First-principles data

ScNiAs (P63/mmc) | r2SCAN meta-GGA | formation energy from the elements -1.06 eV/atom
Ru2Nb3O10 (P42/mnm), neutral O-site vacancy | r2SCAN meta-GGA | vacancy-induced change in total magnetic moment 0.01 Bohr magnetons
Tl7HgRu8O28 (R-3m) | r2SCAN meta-GGA | reaction energy for O2 evolution 0.97 eV per molecule | mass loss as O2 in the first decomposition step 0.5 %
BiOSe (I4/mmm) | DD-r2SCANH with spin-orbit coupling | calculated E_gap 0.91 eV
MgAl2Se4 (Pc) | r2SCAN+rVV10 | formation energy from the elements -1.15 eV/atom
CdSc22TcSe24S24 (P1) | r2SCAN meta-GGA | formation energy from the elements -1.58 eV/atom
ramsdellite TiO2 (Pnma) | HSE06 hybrid DFT | formation energy from the elements -3.15 eV/atom [experimental value: TiO2 (phase not stated): formation enthalpy -944.7 kJ/mol, or -3.264 eV/atom (298 K)]
Li2MgSiTe4 (I-4) | HSE06 hybrid DFT | calculated E_gap 2.57 eV
FeSi (Pm-3m), elements: metals | DFT (PBEsol) | minimum swap energy ΔE_swap over pairs of unlike atoms 3.70 eV
Co2V2O7 (P-1) | r2SCAN meta-GGA | rigidity modulus 39 GPa | modulus of elasticity 105 GPa
Ba6Ti3Te2O18 (Immm), (100) surface plane | r2SCAN meta-GGA | specific surface energy 0.79 J/m2
spinel CdAl2O4 | HSE06 hybrid DFT | calculated min. direct gap 4.52 eV
Sr2Cd2Bi3 (C2/m) | r2SCAN+rVV10 | net magnetization 0.00 μ_B/atom
Na2NbI6 (R-3) | HSE06 hybrid DFT | calculated E_gap 1.09 eV
Zr5Ta4C5N4 (I4/mmm), copper dissolved at low concentration | r2SCAN meta-GGA | ΔH_sol(Cu) 1.66 eV | ΔH_sol(Cu) at saturation 1.66 eV | Cu-induced volume change per dopant atom 1.1 Å³ | change in heat of solution ΔH_sol on going from the elemental reference to saturation 0.00 eV
TlIn2Ga2O6(AsO4) (R-3) | r2SCAN+rVV10 | energy relative to the most stable decomposition products 96 meV per atom | cohesive energy of the solid 4.46 eV/atom
Sc2SnS4 (Pnma) | HSE06 hybrid DFT | calculated E_gap 2.04 eV
RhZnSb (F-43m) | r2SCAN meta-GGA | rigidity modulus 23 GPa | modulus of elasticity 66 GPa
BaThP2 (R-3m) | r2SCAN meta-GGA | net magnetization 0.00 μ_B/atom
Ti5As4 (P63/mcm) | r2SCAN meta-GGA | formation energy from the elements -0.92 eV/atom
HfTiO4 (P21/c) | r2SCAN meta-GGA | bulk modulus B 117 GPa [experimental value: HfTiO4 (columbite-type (alpha-PbO2), disordered cations, Pbcn): bulk modulus 147 GPa (ceramic, 300 K, high-pressure x-ray diffraction)]
BiScO2 (R-3m) | r2SCAN meta-GGA | bulk modulus B 131 GPa
SiSF2 (Amm2), (031) surface | r2SCAN+rVV10 | specific surface energy 0.13 J/m2
Rb3VOSe3 (Pnma) | r2SCAN+rVV10 | net magnetization 0.00 μ_B/atom